SnGeO3 in R-3 | DFT-r2SCAN | calculated VBM–CBM gap: 2.8 eV
ZnAl2As4 in Pna21, temperature: 300, bands: hse06, carriers: holes, doping: 19 | phonons at Γ and the response to a field (r2SCAN) | static dielectric constant ε_s (AMSET input): 11.8 | effective polar-optical-phonon (POP) energy: 32 meV
Pb2HgO2Cl2 in C2/m | r2SCAN+rVV10 | effective hole mass m_h* along the direction of largest mass: 1.29 mₑ | VB1–VB2 splitting at the VBM: 1.13 eV | smallest vertical gap to the next band up among states near the conduction band edge: 0.70 eV | closest approach in energy of the top valence band to the next lower band around the VBM: 0.79 eV | average in-plane m_e*: 0.45 mₑ
TaSbO4 in P-1 | DFT-r2SCAN | mean atomic volume: 14 Å^3/atom [expt.: TaSbO4 (Pnna): volume 13.37 Å³/atom (diffraction)]
ordered W0.5Mo0.5Se2 in P-6m2 | HSE06+D3 | mean atomic volume: 21 Å^3/atom
zinc-blende CdTe in F-43m, temperature: 300, bands: hse06, carriers: electrons, doping: 19 | r2SCAN's bands fitted to HSE06's (with spin-orbit coupling) | electronic band gap used (HSE06 hybrid functional, spin-orbit effects included): 1.19 eV
NaNbN2 in Pna21 | r2SCAN+rVV10 | net magnetic moment μ: 0.0 μ_B/atom
Na2LiP in P63/mmc | DFT-r2SCAN | net magnetic moment μ: 0.0 μ_B/atom
AgHg2SbF6 in R-3 | r2SCAN+rVV10 | density ρ: 7.97 g/cm^3 | decomposition energy ΔE_d (compound minus competing phases): 21 meV atom⁻¹ | atomisation energy per atom: 3.09 eV/atom | N(E_F): 0.08 per eV per atom
BaF2 in P-62m | DFT-r2SCAN | maximum thickness-extensional electromechanical coupling k_t²: 2.8 % | d_33,max: 10.3 pC/N | largest e_33 over all crystal orientations: 0.54 C m⁻² | largest thin-film transverse piezoelectric coefficient e31,f: 0.82 C m⁻² | piezoelectric voltage coefficient g_33 along the direction of its maximum: 96.4 mV m/N | highest thin-film figure of merit for energy harvesting (e31,f²/ε): 6.8 GPa
Na3MoO4Cl in P-43m | DFT-r2SCAN (remark: without LO-TO splitting) | highest-frequency Γ mode without LO–TO splitting: 912 cm⁻¹
Li4CuCl3 in Pm-3m | r2SCAN+rVV10 | net magnetic moment μ: 0.0 μ_B/atom
perovskite CaNbO3 | DFT-r2SCAN | heat of formation: -3.1 eV/atom
CuZn in Pnma | DFT-r2SCAN | density ρ: 8.61 g/cm^3 | decomposition energy ΔE_d (compound minus competing phases): 9 meV atom⁻¹ | atomisation energy per atom: 2.78 eV/atom | N(E_F): 0.29 per eV per atom [expt.: CuZn (zhanghengite, Pm-3m): density 8.32 g/cm³ (calculated from X-ray cell)]
BiBr3 in R-3c | r2SCAN+rVV10, averaged at 300 K | ⟨m_h*⟩: 0.38 mₑ
RbIO3 in R3m | r2SCAN+rVV10 | heat of formation: -1.1 eV/atom
CeFePN in P4/nmm | DFT-r2SCAN | maximum atomic magnetic moment μ_max: 2.50 μB | saturation magnetization: 0.00 T | magnitude of the spin polarisation P at the Fermi energy: 0.0 % | magnetic energy difference ΔE = E_other − E_FM (lowest-energy other order): -335 meV per magnetic atom
YThSe2 in R-3m | DFT-PBEsol | density ρ: 8.25 g/cm^3 | N(E_F): 0.62 per eV per atom
H2OF3 in C2 | r2SCAN+rVV10 | mean atomic volume: 10 Å^3/atom
Na2ZnGe5 in I-42d | DFT-HSE06 | calculated VBM–CBM gap: 1.0 eV
Cr2Ti2CN3 in Imm2 | DFT-r2SCAN | heat of formation: -1.2 eV/atom
Ba2Nb2O5 in P4/mmm | DFT-r2SCAN | net magnetic moment μ: 0.0 μ_B/atom
BaAuTl3 in I4mm | phonons alone in PBEsol, at 300 K | electronic mean free path ℓ at T = 300 K: 3.9 nm
ZnIn2SnN4 in Pmn21 | DFT-r2SCAN | mean atomic volume: 15 Å^3/atom